DFT results

Task: estimate the LDA+SOC result for a sheet of HfSnTe3S [Pm] (2 layers) (remark: doubtful).
Answer: work function Φ 5.50 eV

Task: estimate the DFT (LDA) result for the (110) surface of zinc-blende TaC (17.0 Å thick).
Answer: work function Φ 4.39 eV
When TaC (Fm-3m) is measured, the work function is 3.93 eV (298 K).

Task: estimate the DFT (LDA) result for a 2D slab of FeNbO2Se2 [P2/m, no. 10] (2 monolayers).
Answer: work function Φ 5.53 eV

Task: estimate the DFT-PBE result for the (010) surface of pyrite-type PdSe2 (6.4 Å thick).
Answer: work function Φ 5.03 eV
In the lab, PdSe2 (puckered pentagonal layered, Pbca) shows a work function of 4.88 eV (film, 20 layers, Kelvin probe force microscopy).

Task: estimate the DFT-PBE result for the (110) surface of InGaSe2 [P4/mmm] (8.5 Å film) (remark: doubtful: the k-mesh, or the interpolation on it, may be too coarse).
Answer: work function Φ 4.48 eV

Task: estimate the DFT-PBEsol result for the (11-20) surface of LaY [P-6m2, no. 187] (5.4 Å thick).
Answer: work function Φ 2.90 eV

Q: What does PW91 give for Bi replacing Te (6-fold site) in a sheet of Sb2Te3 (-0.5% in-plane biaxial strain, 16.7% Bi doping)?
A: The work function Φ is 4.62 eV.

Task: estimate the PBE+D3(BJ) result for a 2D slab of AlGaMgS4 [R3m, no. 160] (2 monolayers) (remark: doubtful).
Answer: work function Φ 7.18 eV

Task: estimate the DFT-PBEsol result for the (11-20) surface of ordered AlAs0.2Sb0.8 [R3m, no. 160] (6.4 Å thick) (remark: doubtful).
Answer: work function Φ 5.01 eV

Task: estimate the rev-vdW-DF2 result for the (100) surface of ThSb2 [P4/nmm] (4.4 Å film).
Answer: work function Φ 5.08 eV

Task: estimate the DFT (LDA) result for the (100) surface of LaRhGe3 [I4mm, no. 107] (4.4 Å thick).
Answer: work function Φ 4.43 eV

Q: What does DFT-PBEsol give for the (110) surface of MoTi [Pm-3m, no. 221] (6.6 Å thick)?
A: The work function Φ is 4.71 eV.

Task: estimate the DFT (LDA) result for the (001) surface of Sr [Im-3m] (21.0 Å film).
Answer: work function Φ 2.66 eV
In the lab, Sr (Fm-3m) shows a work function of 2.74 eV (approximate, photoelectric threshold).

Task: estimate the DFT-PBEsol result for the (11-20) surface of Y2Sc2Si3 [P-6m2, no. 187] (7.1 Å thick).
Answer: work function Φ 3.82 eV

Q: What does DFT-PBEsol give for the (0001) surface of C40 CrSi2 (8.5 Å thick) (remark: doubtful)?
A: The work function Φ is 4.23 eV.
Experimentally, CrSi2 (P6222) has a work function of 3.78 eV.

Q: What does DFT-PBEsol give for the (001) surface of α-Ta (11.5 Å thick)?
A: The work function Φ is 3.92 eV.
In experiments on it, the work function is 4.15 eV (single crystal, (001) face).